First-principles data

| Crystal | Space group | Case | expt. | Theory | Result |
|---|---|---|---|---|---|
| Zn2TeS | P-4m2 | - | - | Stillinger-Weber (force field) | ΔE_mix vs. F4̄3m ZnTe and F4̄3m ZnS 46.34 meV atom⁻¹ |
| TiCu | P4/mmm | on the lattice of TiGa | unstrained TiCu (amorphous): Young's modulus 96.7 GPa (293 K) | MACE-MPA-0 (machine-learned potential) | shear modulus (VRH average) 24.59 GPa; VRH Young's modulus 66.77 GPa; elastic tensor component C11 88.47 GPa; elastic tensor component C12 73.59 GPa; elastic tensor component C13 67.92 GPa; elastic tensor component C33 109.6 GPa |
| MoSi2-type Al₂Os | - | -0.5% (110) biaxial strain | - | PBEsol | out-of-plane strain normal to (110) 0.244 % |
| ZnBeSeTe | P3m1, #156 | -0.5% (0001) biaxial strain | - | optB86b-vdW+U | volume 22.4 A^3/atom |
| MoHfN | P3m1, #156 | - | - | r2SCAN | orientation-averaged ρλ product 14.17 10⁻¹⁶ Ω m²; basal-plane ρλ 14.12 10⁻¹⁶ Ω m²; ρλ along the c-axis 14.26 10⁻¹⁶ Ω m²; ν (Hill average) 0.273; isotropic aggregate V_P 5.903 km s⁻¹; polycrystalline transverse sound velocity 3.299 km s⁻¹ |
| zinc-blende ZnTe | - | +3% axial strain along [111] at fixed cross-section | - | PBEsol | average nearest-neighbour interatomic distance 2.646 Å; shortest Te–neighbor distance in the first coordination shell 2.646 Å; longest Te bond length in the first coordination shell 2.673 Å |
| PdRh3 | Pm-3m | - | - | PET-OMAD-S (machine-learned potential) | incompressibility 267 GPa |
| α-titanium | P6₃/mmc, #194 | - | volume 17.66 Å³/atom (diffraction) | LDA | volume 16.1 A^3/atom |